First-principles data

Q: What does r2SCAN give for Cu3Ge5K2O14 (space group P-1)?
A: The maximum local spin moment is 0.690 μ_B.

Q: What does HSE06 give for Ba3Fe2HfO9 (space group P-3m1)?
A: The maximum local spin moment is 3.767 μ_B.

Task: estimate the PBEsol result for W substituting for Nb (site 1 of 2) in Ti3Nb2VN6 (space group Pmm2) (1 in 8) (remark: doubtful: two programs disagree under PBEsol).
Answer: maximum local spin moment 0.425 μ_B

Q: What does BEEF-vdW give for GdPdSn (space group P-62m)?
A: The maximum local spin moment is 6.781 μ_B.

Q: What does PBEsol+SOC give for NpO2 (space group Fm-3m) (remark: doubtful: the moment doesn't fit the electron count, so bands are partly filled on this k-mesh)?
A: The maximum local spin moment is 2.742 μ_B and the magnitude of the largest atomic orbital magnetic moment is 2.411 μ_B.

Task: estimate the rMS-RPBEl result for S on the Cl site in Br2ClHK4 (space group P2/m) (1 in 4) (remark: doubtful: differences from other cells or methods may come from unequal k-meshes, smearings or other settings).
Answer: maximum local spin moment 0.513 μ_B

Task: estimate the PBEsol result for cuprous chromite (CuCrO2) (space group Cmcm).
Answer: maximum local spin moment 2.394 μ_B
Experimentally, CuCrO2 (R-3m) has an ordered moment of 2.8 μB (single crystal, for Cr, 5 K, neutron diffraction).

Task: estimate the HSE06 result for PdNiF6 (space group R-3).
Answer: maximum local spin moment 1.771 μ_B

Q: What does EV93 give for CaClFeO2 (space group C2/m) (remark: not the ground state)?
A: The maximum local spin moment is 4.017 μ_B.

Task: estimate the r2SCAN+rVV10 result for Al23N24Na (space group R3).
Answer: maximum local spin moment 0.468 μ_B

Task: estimate the r2SCAN result for F5FeH2K2O (space group C2/c).
Answer: maximum local spin moment 4.148 μ_B

Task: estimate the SOGGA result for F8NiY2 (space group C2/m).
Answer: maximum local spin moment 1.693 μ_B

Task: estimate the r2SCAN+rVV10 result for an Al2MnV(110) slab (space group F-43m) (4.1 Å film) (remark: doubtful).
Answer: maximum local spin moment 3.879 μ_B

Q: What does LDA give for a Br6Li2MnTl(100) slab (space group P-1) (15.6 Å film)?
A: The maximum local spin moment is 3.686 μ_B.

Task: estimate the HSE06 result for a GdSe2Tl(11-20) slab (space group R-3m) (6.2 Å film).
Answer: maximum local spin moment 6.888 μ_B

Task: estimate the MS1 result for INU (space group P4/nmm).
Answer: maximum local spin moment 1.987 μ_B